DFT-PBEsol predicts that Li4Ta3NbO12 (space group Im-3m) has a formation energy of -2.6 eV per atom.
DFT (r2SCAN) gives Ga2SiO5 (space group Pnma) a longest distance from Si to its first shell of neighbours of 1.647 Å.
DFT (LDA) gives H8TiN2F6 (space group P-3m1) (at 3 GPa) a volume of 7 Å³ per atom. Experiment gives H8TiN2F6 (P-3m1) at ambient pressure a volume of 8.39 Å³/atom (diffraction).
DFT (r2SCAN) gives La3AuN3 (space group P4/mmm) (+1.5% uniaxial strain along [100]) a density of states within about 0.2 eV of the Fermi level of 0.255 states/eV per atom, an energy relative to the unstrained cell of 1.984 meV/atom and a uniaxial stress, positive in tension of 2.319 GPa.
DFT-PBEsol gives Nb5B6 (space group Cmmm) (-0.8% biaxial strain in the (100) plane) a density of states within about 0.4 eV of the Fermi level of 0.273 states/eV per atom, an energy relative to the unstrained cell of 2.694 meV/atom and a mean in-plane stress, positive in tension of -5.054 GPa.
DFT (r2SCAN) predicts that MnZn3S2Te2 (space group R-3m) has a density of 5.887 g/cm³, a mean distance to the nearest neighbour of 2.687 Å, a lattice constant a of 3.831 Å, a lattice constant c of 37.97 Å and a mean distance from the Zn site to its 6 nearest neighbours of 2.748 Å.
MACE-MPA-0 (machine-learned potential) gives Ca2MgPt4Ge3 (space group P-4m2) an elastic constant C44 of 29.44 GPa, a Poisson's ratio (Hill average) of 0.387, a longitudinal speed of sound in a polycrystal of 3.523 km/s, a transverse speed of sound in a polycrystal of 1.511 km/s and an elastic Debye temperature of 189.6 K.
r2SCAN+D3(BJ) gives TiMo2TaS8 (space group P-6m2) (+1.6% uniaxial strain along [1-100], other dimensions held) a calculated band gap of 0.0 eV.